Computed values

1. CuAlCl4 (copper(I) tetrachloroaluminate) [P2/m, No. 10]: HSEsol theoretical energy gap 3.53 eV; vs expt.: CuAlCl4 (P-42c): optical gap 4.39 eV (powder, diffuse reflectance)
2. In4Al2As5Sb [Cm]: PET-OMAD-S (machine-learned potential) minimum optical phonon frequency ω_min at the Γ point (imaginary modes negative) 40.18 1/cm
3. titania-II, ε_[001] = +0.5%, uniaxial: Buckingham (force field) (remark: without LO-TO splitting) highest Γ-point phonon frequency 843 1/cm; vs expt.: unstrained TiO2 (rutile, P42/mnm): highest zone-centre phonon 826 cm⁻¹ (Raman-active B2g mode)
4. Ta3Cr2C [P4132, No. 213]: PBE heat of formation -0.09 eV atom⁻¹
5. CoAgCu [P3m1, No. 156], under +1.5% shear between [11-20] and [0001]: AM05 magnetic moment per atom 0.00 μB/atom
6. cubic tin(II) telluride, ε_[110] = +1.6%, uniaxial: PBEsol E_strained − E_unstrained 1.287 meV atom⁻¹, uniaxial stress σ (positive in tension) 0.831 GPa
7. c-boron arsenide: PBE atomic volume 14.0 Å^3/atom; vs expt.: volume 13.63 Å³/atom (diffraction)
8. YAg2 [I4/mmm, No. 139], under +2.25% shear between [110] and [001]: r2SCAN theoretical energy gap 0.00 eV